Simulation summary

Within WC, YSc3O8 in Cm is found to have a calculated minimum vertical band gap of 3.509 eV.

MgB₂GeN₄ in I-42m was studied in AFQMC, where its cohesion energy equals 5.206 eV atom⁻¹.

Ba₂Zn₂SiPb in P-6m2 was studied in PET-OMat-S (machine-learned potential), where its volume per atom equals 30.8 Å³ per atom.

GaAuSr₄ in P4/mmm was studied in HSE06 hybrid DFT, where its heat of formation equals -0.37 eV atom⁻¹.

SnZnK₂SeTe₃ in Cm was studied in HSE06 hybrid DFT, where its volume per atom equals 35.7 Å³ per atom.

SnMgAs₂ in Pna2₁ was studied in PET-MAD-S 1.6 (machine-learned potential), where its B0 equals 52 GPa.

Within DFT (PBEsol), BaSbO3 in R-3 (-0.75% biaxial strain in the (11-20) plane) (remark: without LO-TO splitting) is found to have a highest optical phonon frequency at Γ of 573 cm^-1. Measurements on unstrained BaSbO3 (breathing-distorted cubic perovskite, Fm-3m) find a highest zone-centre phonon of 672 cm⁻¹ (powder, Raman scattering).

Within HSE06 hybrid DFT, ordered Mg₀.₅Zn₀.₅Ag in P4/mmm (remark: doubtful) is found to have a Fermi velocity averaged over the Fermi surface of 14.52 10⁵ m/s.

δ-Pd2Al3 in P-3m1 (at 3 GPa) was studied in HSE06 hybrid DFT, where its lowest zone-centre optic mode frequency (negative when imaginary) equals 154.8 cm^-1.

ScLuLa₆O₂ in Fm-3m (+0.5% biaxial strain in the (001) plane) was studied in HSE06 hybrid DFT, where its calculated electronic band gap equals 0.00 eV.

Within DFT-LDA, ZrCa₆Se₈ in Fm-3m is found to have a calculated electronic band gap of 1.53 eV.

LiK₂As in R3m was studied in DFT (PBEsol), where its shear modulus (VRH average) equals 7.54 GPa, its modulus of elasticity (Hill average) equals 18.01 GPa, its c11 equals 39.02 GPa, its c12 equals 12.02 GPa and its c13 equals 6.07 GPa.

Within AM05, ordered InP₀.₄As₀.₆ in I-4m2 (remark: doubtful: it includes the strain energy of another functional's geometry) is found to have a heat of formation of -0.21 eV atom⁻¹.

Within r2SCAN meta-GGA, Pt₅Ba in P6/mmm is found to have a ρ_calc of 15.89 g/cm^3, an avg. NN distance rNN of 2.779 Å, a unit cell dimension a of 5.582 Å, a unit-cell parameter c of 4.309 Å and a mean distance between the Pt site and its first-shell neighbors of 2.724 Å. As measured, it has a density of 16.21 g/cm³ (CaCu5 type, X-ray density, X-ray powder diffraction) and a = 5.505, c = 4.337 Å (CaCu5 type, X-ray powder diffraction).

Within r2SCAN meta-GGA, VMoS₂Se₂ in P3m1 (at 4 GPa) is found to have a calculated electronic band gap of 0.00 eV.

Within HSE12, Pt5Au in P4/mmm is found to have a density of states N(E) averaged over approximately EF ± 0.2 eV of 0.543 states/eV per atom.

AgMgCl₃ in R-3 (+3% biaxial strain in the (0001) plane) was studied in r2SCAN+D3(BJ)-ATM (remark: doubtful: the cell's symmetry or starting geometry may have kept it from a lower structure), where its E(ε) − E(0) equals 9.319 meV atom⁻¹ and its ⟨σ∥⟩ (tension positive) equals 1.307 GPa.

AuAgIr₂Hf₈ in I4/mmm was studied in r2SCAN+SOC (remark: doubtful: it includes the strain energy of another functional's geometry), where its E_mix (ref. Hf₄IrAu and Hf₄IrAg, both P4/mmm) equals -2.829 meV atom⁻¹.

Within OFR2, W₂N in P6₃/mmc (+1.6% biaxial strain in the (0001) plane) is found to have a calculated electronic band gap of 0.00 eV.

Within MS2, ScZr2Al in P4/mmm (remark: doubtful: it includes the strain energy of another functional's geometry) is found to have a heat of formation of -0.27 eV atom⁻¹.

Within DFT (PBEsol), AuRb₃SeS in R3c is found to have a shear modulus (VRH average) of 7.16 GPa, a modulus of elasticity (Hill average) of 19.00 GPa, a c11 of 26.77 GPa, a c12 of 13.50 GPa and a c13 of 12.84 GPa.

Within HSE06 hybrid DFT, GaCu₆Ge in P-6m2 is found to have a volume per atom of 12.7 Å³ per atom.

Within r2SCAN+D3(BJ)-ATM+SOC, Hf3S5Se in R3 is found to have a volume per atom of 23.1 Å³ per atom.

Within TASK, BiInS₃ in Cmc2₁ is found to have a calculated electronic band gap of 2.39 eV. When BiInS3 (Pnma) is measured, the band gap is 1.3 eV (film, 500 nm, optical absorption).

Within r2SCAN+SOC, GaCu₂BS₄ in I-4 is found to have a heat of formation of -0.59 eV atom⁻¹.

ZnCo₄Zr₃ in R-3m was studied in DFT-LDA (remark: doubtful: it includes the strain energy of another functional's geometry), where its heat of formation equals -0.30 eV atom⁻¹.

Y₃ZnN in Pmmm was studied in PET-OMat-S (machine-learned potential), where its volume per atom equals 21.8 Å³ per atom.

antiperovskite Sr3SnO in Pm-3m (+2.4% biaxial strain in the (001) plane) was studied in MACE-MPA-0 (machine-learned potential), where its E(ε) − E(0) equals 8.986 meV atom⁻¹ and its ⟨σ∥⟩ (tension positive) equals 2.080 GPa.

ordered Hf₀.₅Ti₀.₅NbSe₄ in C2/m was studied in rev-vdW-DF2 (remark: doubtful: it includes the strain energy of another functional's geometry), where its heat of formation equals -1.01 eV atom⁻¹.

In₄Mn in Im-3m was studied in r2SCAN meta-GGA, where its volume per atom equals 24.3 Å³ per atom.

ScRbF₂BrCl in I4/mmm was studied in r2SCAN+D3(BJ), where its volume per atom equals 24.0 Å³ per atom.

Within DFT (PBEsol), Sc4ZnCd3Sn4 in Imm2 is found to have a B0 of 74 GPa.